Computed values

Cs4RbKBi2 (P-62m) | r²SCAN | volume per atom: 54.9 Å^3/atom
NaAg₃HfS₄ (P-42m) | r²SCAN | volume per atom: 24.9 Å^3/atom
C₂₂H₁₅Br₂O₆P (P1) | r²SCAN+D3(BJ) | volume per atom: 11.2 Å^3/atom
PtCd2Ag2 (Cm) | PET-OMAD-S (machine-learned potential) | volume per atom: 17.2 Å^3/atom
C₂H₆Zn (P2₁/c) | r²SCAN+D3(BJ) | volume per atom: 9.3 Å^3/atom; vs measured: volume = 10.61 Å³/atom (150 K, diffraction)
Cd₂SnPbP₃Sb (P1) | r²SCAN | volume per atom: 28.4 Å^3/atom
Fe₃As₂O₈ (P-1) | PET-OMat-S (machine-learned potential) | volume per atom: 13.4 Å^3/atom
HgZn₅S₅Se (P3m1), uniaxial [0001] strain of -2.4% | revTPSS | volume per atom: 20.6 Å^3/atom
AsOF (Cc), biaxial ε_∥ = +3%, (100) plane | r²SCAN+D3(BJ) | volume per atom: 17.2 Å^3/atom
MoPt3 (Pm-3m) | GGA-PBEsol | volume per atom: 15.1 Å^3/atom
MgLa3N (Pmmm) | r²SCAN | volume per atom: 28.2 Å^3/atom
V₅IrSi₂ (P-4m2) | GGA-PBEsol | volume per atom: 12.6 Å^3/atom
ordered Ba₀.₅Sr₀.₅Al₂Ge₂ (Cmmm) | GGA-PBEsol | volume per atom: 22.1 Å^3/atom
PuIn2 (Cmmm), +0.75% biaxial strain in the (100) plane | r²SCAN (remark: not the ground state; doubtful: it relaxed to a cell whose proportions differ from the given one's by over 8%) | volume per atom: 26.2 Å^3/atom
PtSiCSn (Pmm2) | GGA-PBEsol | volume per atom: 16.9 Å^3/atom
selenious anhydride (Pmc2₁), biaxial ε_∥ = -2%, (010) plane | r²SCAN+D3(BJ) | volume per atom: 13.6 Å^3/atom; vs measured: unstrained SeO2 (P42/mbc): volume = 14.65 Å³/atom (173 K, diffraction)